compound & symmetry & case & theory & remark & result & experiment \\
\hline
TaSiC$_{2}$ & P3m1 & - & PBE & - & mean density of states in a window of roughly ±0.4 eV centred on E$_{F}$ 0.217 states/eV per atom & - \\
Ba$_{2}$SrSi$_{6}$ & P$\bar{3}$m1 & - & PET-OMat-S (machine-learned potential) & - & E$_{form}$ -0.34 eV atom⁻¹ & - \\
TiMo & Pm-3m & - & PBE & - & ρ 7.538 g/cm^3; mean nearest-neighbour distance 2.740 angstrom; lattice constant a 3.164 angstrom; minimum Mo–neighbor distance d$_{min}$ 2.740 angstrom & - \\
cubic PbTiO$_{3}$ & - & at 12 GPa & PBE & - & average volume per atom 11.8 Å3/atom & PbTiO3 (P4mm) at ambient pressure: volume 12.67 Å³/atom (158 K, diffraction) \\
Cu3Au-type Ni$_{3}$Mn & - & - & PET-OMat-S (machine-learned potential) & - & average volume per atom 11.2 Å3/atom & volume 11.60 Å³/atom (diffraction) \\
Ca$_{3}$LaTa$_{3}$O$_{12}$ & R3m & - & AM05 & - & calculated bandgap energy 3.10 eV & - \\
PdPt & P$\bar{3}$m1 & - & r2SCAN & - & calculated bandgap energy 0.00 eV & - \\
Ge$_{2}$BiSbS$_{5}$ & R3m & +3% uniaxial strain along [1-100] & rev-vdW-DF2 & - & strain energy E$_{s}$ 3.645 meV/atom; uniaxial stress (tension positive) 1.711 GPa & - \\
Hf2WMo3N6 & P3m1 & at 4.5 GPa & r2SCAN & - & lattice constant a 2.910 angstrom; unit cell dimension c 17.12 angstrom; ρ 12.07 g/cm^3; mean nearest-neighbour distance 2.195 angstrom; shortest W–neighbor distance in the first coordination shell 2.183 angstrom; maximum first-shell W–neighbour separation r$_{max}$ 2.195 angstrom & - \\
Bi$_{2}$FeAlO$_{6}$ & Pmm2 & - & rev-vdW-DF2 & not the ground state; doubtful & CBM effective mass 2.23 m₀ & - \\
TaWS$_{4}$ & - & two-dimensional structure & PBE & - & mean nearest-neighbour distance 2.436 angstrom; vertical distance between the top and bottom atoms 3.135 angstrom; lattice constant a 3.271 angstrom; b lattice parameter 5.685 angstrom; average of the 3 shortest interatomic distances from the S site 2.449 angstrom & - \\
Cd$_{3}$HgS$_{2}$Se$_{2}$ & Pmm2 & - & Stillinger-Weber (force field) & - & bulk modulus B 58 GPa & - \\